Calculated properties

Experiment gives PtS (P42/mmc) a volume of 18.36 Å³/atom (diffraction). At the r2SCAN level, PtS (P42/m) shows a volume per atom of 17 A^3/atom.

At the r2SCAN level, the (1 3 1) surface plane of orthorhombic tantalum vanadium phosphide TaV₂P (Cmcm, orthorhombic) shows an E_surf of 2.7 J m-2.

At the HSE06 level, tetragonal HgK₂GeTe₄ (I4̄2m, tetragonal) shows a calculated bandgap of 1.0 eV.

At the PBEsol level, hexagonal titanium tantalum nitride TiTaN₂ (P6₃/mmc, hexagonal) shows a net spin moment of 0.0 μB per atom.

At the HSE06 level, cubic Hf₂Ba₂Si₃O₁₂ (P2₁3, cubic) shows a calculated bandgap of 6.2 eV.

When BP (F-43m) is measured, the band gap is 2.1 eV. According to an optimally tuned hybrid, zinc blende boron phosphide has a calculated bandgap of 2.1 eV.

At the r2SCAN level, the (101̄2) surface plane of hexagonal BaAs₂O₆ (P6₃/mcm, hexagonal) shows an E_vac − E_VBM of 7.0 eV.

At the HSEsol level, triclinic Sn₈LiRb₄TeBr₃Cl₁₆ (P1, triclinic) shows an E_form of -1.3 eV atom⁻¹.

At the evGW0 from r2SCAN level, rhombohedral K₄MgBi₂ intermetallic (R3̄m, rhombohedral) shows a smallest direct gap from eigenvalue self-consistent GW0 of 1.39 eV.

At the perturbation theory (r2SCAN) level, tetragonal zinc gold indium telluride Zn₂AuInTe₄ (I4̄, tetragonal) (temperature: 600, bands: hse06, carriers: holes, doping: 19) shows an ε_inf specified in the AMSET settings of 10.4.

According to phonons alone in r2SCAN, at 300 K, tetragonal Mg₄RhPd intermetallic (I422, tetragonal) (spin-orbit: if heavy) has a r2SCAN electron-phonon resistivity at room temperature, SOC-corrected where applicable of 5.54 micro-ohm cm and an electronic mean free path ℓ at room temperature from r²SCAN, with any spin–orbit coupling correction included of 23.6 nm.

According to r2SCAN, orthorhombic Ga₂AgAsS₂ (Pnnm, orthorhombic) has a calculated bandgap of 0.9 eV.

At the HSE06 level, Zr2O3S (Pcca) shows a calculated bandgap of 2.0 eV.

At the r2SCAN level, NiBeAs (F-43m) shows a compression modulus of 146 GPa.

According to r2SCAN, trigonal titanium tantalum carbide Ti₁₀Ta₅C₁₂ (P31m, trigonal) has a compression modulus of 250 GPa.

According to r2SCAN+U, the (1 0 0) surface plane of orthorhombic calcium tungsten oxide Ca₂WO₅ (Pna2₁, orthorhombic) has an E_surf of 0.8 J m-2.

At the r2SCAN with the gap of HSE06, with independent particles level, monoclinic strontium lanthanum niobium oxide Sr₂La₃Nb₃O₁₄ (C2, monoclinic) shows a refractive index n of the film at 193 nm of 2.16.

At the HSE06 level, monoclinic NbTiDyCaO₄N₂ (P2₁, monoclinic) (remark: 4f levels left out) shows a calculated min. direct gap of 3.06 eV.

At the DD-r2SCANH with spin-orbit coupling level, LiNbO2 (P63/mmc) shows a calculated bandgap of 2.4 eV.

At the r2SCAN level, trigonal ordered Ge₀.₁₂₅Si₀.₈₇₅C (P3m1, trigonal) (carriers: electrons, per-atom: 0.1) shows a r2SCAN superconducting Tc for n-type doping of 0.1 electrons/atom of 6.1 K, a r2SCAN superconducting transition temperature from anisotropic theory with 0.1 added electrons per atom of 6.1 K, a r2SCAN λep at 0.1 e⁻/atom doping of 0.52 and an α²F-weighted log-average phonon energy from r2SCAN with 0.1 excess electrons per atom of 41.4 meV.

According to r2SCAN, monoclinic yttrium platinum oxide Y₈Pt₈O₂₇ (Cm, monoclinic) has a high-frequency dielectric constant ε∞ (r2SCAN) of 7.10.

At the r2SCAN, from the Fermi surface level, cubic HgBiBaKO₆ (F4̄3m, cubic) shows an average Drude plasma frequency of 3.05 eV.

According to DD-RSH-CAM, CaMg2P2 (P63/mmc) has a calculated bandgap of 1.9 eV.

According to r2SCAN+rVV10, the (2 0 1̄) surface plane of monoclinic CdCs₂GeTe₄ (C2, monoclinic) has an E_vac − E_VBM of 4.6 eV.

At the r2SCAN+rVV10 level, LuPtH (P63/mmc) shows an E_form of -0.6 eV atom⁻¹.

According to r2SCAN, the (10-12) surface of TaNbC2 (P63/mmc) has an E_surf of 2.4 J m-2.

According to r2SCAN+U, orthorhombic Hf₂Fe₄PbSr₄Ba₄O₁₆Br₆ (Pmna, orthorhombic) has an E_form of -2.7 eV atom⁻¹.

According to r2SCAN, tetragonal LiCu₅AgBe₃ intermetallic (P4mm, tetragonal) (spin-orbit: if heavy) has an Allen–Dynes logarithmic average frequency of 21.4 meV and a λ⟨ω²⟩ (r2SCAN, with any SOC correction) of 330 meV².

At the r2SCAN+U level, rhombohedral potassium molybdenum oxide KMoO₂ (R3̄m, rhombohedral) (temperature: 300) (remark: without scattering by spins) shows a lattice thermal conductivity along the most conductive direction at room temperature (BTE, r2SCAN+U) of 14.45 W m-1 K-1, an orientation-averaged κph at room temperature with all elements monoisotopic (Boltzmann transport, r2SCAN with a Hubbard U correction) of 12.01 W m-1 K-1, a lattice thermal conductivity along the a axis at room temperature from the Boltzmann transport equation with r2SCAN+U of 14.45 W m-1 K-1, a lattice thermal conductivity along the b axis at room temperature (BTE, r2SCAN+U) of 14.45 W m-1 K-1 and a c-axis lattice thermal conductivity at room temperature from the Boltzmann transport equation with r2SCAN+U of 5.82 W m-1 K-1.

According to PBEsol, IrOs2O6 (P42/mnm) has a calculated bandgap of 0.0 eV.

According to strained cells' levels (r2SCAN, without spin-orbit coupling), tetragonal CdAg₂GeTe₄ (I4̄, tetragonal) (temperature: 600, bands: hse06, carriers: electrons, doping: 19) has an electron deformation potential of 4.9 eV.

At the r2SCAN level, the (1 0 0) surface plane of cubic LiPdBe₄ intermetallic (F4̄3m, cubic) shows an E_surf of 2.0 J m-2.